First-principles data

1. tetragonal HfCaP (P4/nmm): PBEsol volume 21.0 Å³ per atom
2. triclinic SnZnAg2S3Se (P1): HSEsol volume 23.1 Å³ per atom
3. monoclinic CdAgI3 (C2/m): optB86b-vdW volume 34.8 Å³ per atom
4. hexagonal CaCsCO3F (P-6m2): r²SCAN volume 16.2 Å³ per atom [expt.: CaCsCO3F (P-62m): volume 16.19 Å³/atom (293 K, diffraction)]
5. rhombohedral NiCeO3 (R-3c): PET-OMat-S (machine-learned potential) volume 11.9 Å³ per atom
6. monoclinic Bi2KCsO4 (C2): MACE-MPA-0 (machine-learned potential) volume 24.5 Å³ per atom
7. cubic InCuIrZr (F-43m): BEEF-vdW volume 17.5 Å³ per atom
8. orthorhombic NbTaHfC2 (Imm2), +2% biaxial strain parallel to (001): PBEsol volume 13.9 Å³ per atom